Calculated properties

Crystal; Symmetry; Case; Method; Result; observed
Co1 Hf1 Ru1 Si1; F-43m, no. 216; -; DFT (LDA); formation energy -0.66 eV/atom; -
ordered Ca3Mg0.5Cd1.5Ga; I4mm, no. 107; -; DFT-PBEsol; formation energy -0.35 eV/atom; -
cubic SrF2; Fm-3m, no. 225; applied [001]–[110] shear of +3%; TASK; calculated smallest direct gap 10.61 eV; -
WMo3S6Te2; P3m1; -; DFT-HSE06; calculated band gap 0.78 eV; -
Hg1 K2 Se4 Sn1; I-42m, no. 121; -; r2SCAN+SOC; volume 29.0 Å³/atom; volume 28.27 Å³/atom (diffraction)
ordered In0.25Ga0.5Al0.25Sb; Cm, no. 8; -; DFT-PBEsol; volume 30.1 Å³/atom; -
MgLiVO4; Cmcm; -; M08-HX; calculated smallest direct gap 8.899 eV; band gap 3.43 eV (powder, UV-Vis diffuse reflectance)
Hg1 Pb1 S1 Se1; P3m1, no. 156; -; DFT-HSE06; calculated band gap 1.45 eV; -
Cl4 I2 In1 Na3; P-1, no. 2; biaxially strained by +3% in the (001) plane; PET-OMAD-S+D3(BJ) (machine-learned potential); lowest optical phonon at the zone centre (negative if imaginary) 28.29 cm⁻¹; -
Al4 As2 In1 N3; I-4m2, no. 119; -; DFT-HSE06; elastic Debye temperature 480.4 K; -
Br1 Cl5 K3 Lu1; P1, no. 1; -; DFT-HSE06; volume 33.5 Å³/atom; -
Ni1 Rh1 Sc1 Zn1; F-43m, no. 216; -; DFT-HSE06; "elastic constant C44 74.66 GPa; Poisson's ratio (Hill average) 0.375"; -
MnCo2Zn4; R-3m; -; BLYP; net magnetic moment 0.61 μB/atom; -
Ta2Rh; I4/mcm; on the lattice of Ta2Co; DFT-PBEsol; "density of states within about 0.2 eV of the Fermi level 0.591 states/eV per atom; Drude plasma energy (mean over directions) 3.601 eV; Drude plasma energy (in the basal plane) 3.516 eV; Drude plasma energy (along c) 3.765 eV; resistivity times mean free path, ρλ (mean over directions) 14.39 10⁻¹⁶ Ω m²; resistivity times mean free path, ρλ (in the basal plane) 14.87 10⁻¹⁶ Ω m²"; -
Ba2SrO3; Cmcm; at 1.5 GPa; DFT (LDA); volume 18.0 Å³/atom; -
Ge2 Hf1 Nb1; Imm2, no. 44; -; DFT-r2SCAN; "density of states within about 0.2 eV of the Fermi level 0.759 states/eV per atom; mean Fermi velocity 2.527 10⁵ m/s; Drude plasma energy (mean over directions) 3.052 eV; resistivity times mean free path, ρλ (mean over directions) 21.23 10⁻¹⁶ Ω m²"; -